Calculated properties

compound, symmetry, system, functional, remark, computed lowest direct bandgap [eV], measured
Mg2Cd3ZnTe6, P-4m2, -, DFT-HSE06, -, 2.107, -
Al₃In₃P₂Sb₄, P3m1, using the Ga₃Al₃P₂Sb₄ cell parameters, LAK, -, 0.320, -
NaAu2Cl3, I4/mmm, on the lattice of NaAg2Cl3, DFT-HSE06, doubtful, 2.450, -
SrLiP, R3̄m, -, GW (G0W0 from r2SCAN), -, 2.291, -
GaBr₂I, C2/m, -, HSE06+D3, -, 3.952, -
gallium niobate (GaNbO₄), Pnc2, -, DFT-HSE06, -, 4.809, -
CsHO, Cmc2₁, -, GW (G0W0 from HSE06), -, 6.585, -
AlBP2, P3m1, at 10 GPa, LC-ωPBE, -, 7.277, -
Sb₄SSeTe₄, Pm, -, BEEF-vdW, -, 0.546, -
Zn₃CdS₄, P4̄3m, -, HLE17, -, 2.908, "Cd0.25Zn0.75S (alloy, P63mc): band gap = 3.2 eV (film, optical absorption)"
hexagonal GaInO₃, -, (112̄0) in-plane biaxial strain of +1.6%, DFT-HSE06, -, 3.312, "unstrained GaInO3 (β-Ga2O3 type, C2/m): band gap = 3.3 eV (approximate)"
TiGe₃C₄, R3m, using the TiSi₃C₄ cell parameters, DFT-HSE06, -, 2.549, -